Simulation summary

| compound | symmetry | observed | theory | V/N [Å3/atom] |
|---|---|---|---|---|
| Zr5P3Te4 | P-3m1 | - | r²SCAN+rVV10 | 24.1 |
| alpha-quartz SiO2 | P3221 | volume = 12.57 Å³/atom (diffraction) | r2SCAN meta-GGA | 12.6 |
| In2Ta3S6 | Amm2 | - | r2SCAN meta-GGA | 21.3 |
| HfS2 | P-3m1 | - | r2SCAN meta-GGA | 23.6 |
| NaLi2H3 | Immm | - | r2SCAN meta-GGA | 10.2 |
| SeIBr | Cm | - | r²SCAN+rVV10 | 32.2 |
| Hf3RuB4 | Pmmm | - | r2SCAN meta-GGA | 11.7 |
| ScAgBe4 | Cmmm | - | r2SCAN meta-GGA | 12.0 |